Calculated properties

| crystal | symmetry | system | theory | remark | result | observed |
|---|---|---|---|---|---|---|
| MgCs2Cl4 | I4/mmm, #139 | (0 0 1) slab, 8.4-Å-thick slab | MS-PBEl | - | calculated smallest direct gap 5.190 eV | - |
| B5N4P | I-4, #82 | (1 0 0) slab, 12.1-Å-thick slab | HSEsol | - | calculated smallest direct gap 1.606 eV | - |
| ordered HfSe0.5Te1.5 | Pm, #6 | 2D sheet, number of layers: 2 | HISS | doubtful | calculated smallest direct gap 0.481 eV | - |
| AlGaSrSe4 | P4/nbm, #125 | (1 0 0) slab, 7.7-Å-thick slab | HSE06 | - | calculated smallest direct gap 3.512 eV | - |
| KNaGe2As2 | P3m1 | - | HSE03 | - | calculated smallest direct gap 0.920 eV | - |
| Ag2TeS2Se | Cmc21, #36 | (0 1 0) slab, 8.4-Å-thick slab | HISS | - | calculated smallest direct gap 2.699 eV | - |
| rubidium hydrosulfide | Cmcm, #63 | (1 0 0) slab, 12.2-Å-thick slab | HSE06 | - | calculated smallest direct gap 3.952 eV | - |
| Pb2CdSeTe2 | Imm2 | (010) surface, 6.2 Å film | HSE06 | - | calculated smallest direct gap 1.185 eV | - |
| Cs4HgP2 | R-3m | - | HSE06 | - | calculated smallest direct gap 1.632 eV | - |
| Ga4BP5 | R3m, #160 | - | HSE06 | - | calculated smallest direct gap 1.416 eV | - |
| ordered CdS0.5Te0.5 | Pmn21, #31 | (1 0 0) slab, 10.9-Å-thick slab | PBEsol | - | calculated smallest direct gap 1.423 eV | - |
| Bi4Sb2SeTe8 | Cm | sheet, 2 layers | HSE06+D3(BJ) | - | calculated smallest direct gap 0.937 eV | - |
| silicon | C2/m, #12 | (1 0 0) slab, H-terminated 12.0 Å slab | r²SCAN | - | calculated smallest direct gap 1.240 eV | bulk Si (phase not stated): smallest direct gap = 3.4 eV (4.2 K, at the Γ point) |
| ordered In0.5Al0.5Sb | P-4m2, #115 | - | PBEsol+D3 | - | calculated smallest direct gap 0.427 eV | - |
| ScMoO2 | R-3m | (11-20) surface, 6.0 Å film | HSE06 | - | calculated smallest direct gap 0.659 eV | - |
| AgCdGaTe3 | Cm | (010) surface, 8.9 Å film | PBEsol | - | calculated smallest direct gap 1.319 eV | - |
| AlGa4P4As | I-4m2, #119 | (1 0 0) slab, 7.8-Å-thick slab | HSE06 | - | calculated smallest direct gap 2.333 eV | - |
| RhPoBr | C2/m | sheet, 2 layers | HSE12 | - | calculated smallest direct gap 2.177 eV | - |
| In5GaAs2Sb4 | C2 | (100) surface, 13.4 Å film | HISS | - | calculated smallest direct gap 0.939 eV | - |
| ordered In0.5Ga0.5Sb | Pmn21, #31 | (1 0 0) slab, 11.1-Å-thick slab | PBEsol | - | calculated smallest direct gap 0.540 eV | bulk In0.5Ga0.5Sb (alloy, F-43m): band gap = 0.43 eV |
| Te2Se | P63mc, #186 | 2D sheet, number of layers: 4 | HSE06+D3(BJ) | doubtful: the gap is so narrow that the bands may be crossed or inverted | calculated smallest direct gap 0.331 eV | - |
| ordered Mg0.2Cd0.8O | I-4, #82 | - | HSE06 | - | calculated smallest direct gap 1.643 eV; hole mass (harmonic mean over directions) 0.712 m_e | - |
| magnesium telluride | Pmmn, #59 | - | LAK | - | calculated smallest direct gap 3.142 eV | MgTe (F-43m): band gap = 3.5 eV (quoted in the Experimental column of Table 1) |
| Cd2BaCs2Se4 | C2/m, #12 | - | HISS+SOC | - | calculated smallest direct gap 2.593 eV; hole mass (harmonic mean over directions) 0.859 m_e | - |